DFT results

Formula, Symmetry, Case, Functional, Remark, Result, observed
monoclinic Co2SbAsS2, P21, -1.6% biaxial strain parallel to (001), PBE, -, longest distance from As to its first shell of neighbours 2.394 Å; strain normal to the (001) plane 0.609 %, -
In5BN4P2, P3m1, -2% biaxial strain in the (0001) plane, SevenNet-0+D3(BJ) (machine-learned potential), -, volume 16 Å³/atom, -
orthorhombic manganese(II) selenide, Cmc21, -, HSE06, -, largest spin moment on one atom 4.268 μB, -
Sn3PtS6Se2, Cm, at 1 GPa, r²SCAN+D3(BJ), -, volume 22 Å³/atom, -
orthorhombic ordered Si0.5Ge0.5C7, Imm2, +3% biaxial strain parallel to (001), PET-OMAD-S (machine-learned potential), -, "energy relative to the unstrained cell 27.61 meV/atom; mean in-plane stress, positive in tension 20.20 GPa", -
monoclinic MoIrSe2Te2, P2/m, -, PBEsol, -, calculated band gap 0.0 eV, -
hexagonal Pb3SeTe2, P-6m2, -, PBE, -, elastic constant C44 25.68 GPa, -
Al8P7As, Cm, -1% biaxial strain in the (010) plane, PBEsol, doubtful, mean electron effective mass 0.20 m_e, -
tetragonal WVCN, I-4m2, -, PBEsol, -, density of states within about 0.2 eV of the Fermi level 0.655 states/eV per atom; spin polarisation near the Fermi level 5.67 %; largest spin moment on one atom 0.368 μB, -
W2MoReS8, P3m1, at 8 GPa, r2SCAN, -, density of states within about 0.4 eV of the Fermi level 0.216 states/eV per atom, -
GaBSb2, P3m1, -, LDA, -, density of states within about 0.2 eV of the Fermi level 0.097 states/eV per atom, -
Sr3NP, Pm-3m, -, PBEsol, -, lowest optical phonon at the zone centre (negative if imaginary) 42.22 cm⁻¹, -
hexagonal CoAg, P63/mmc, "AFM, alternating (11-20) planes", PBE, -, density of states within about 0.4 eV of the Fermi level 1.544 states/eV per atom; largest spin moment on one atom 1.637 μB; energy relative to the ferromagnetic start 192.1 meV per Co atom, -
rhombohedral zinc tin trioxide, R32, -, PBEsol, -, calculated band gap 1.0 eV, "ZnSnO3 (R-3): band gap = 3.7 eV (powder, optical absorption)"
RuCo2NiSi8, Pmmm, -, optB86b-vdW, -, density of states within about 0.4 eV of the Fermi level 0.339 states/eV per atom, -
InAlN2, P3m1, +1.6% biaxial strain in the (0001) plane, GW (G₀W₀@PBE), -, calculated smallest direct gap 1.818 eV, "Al0.5In0.5N (alloy, wurtzite, P63mc): optical gap = 2.56 eV (film, sputtered on sapphire, degenerate n-type 10^20-10^21 cm-3, Burstein-Moss shifted)"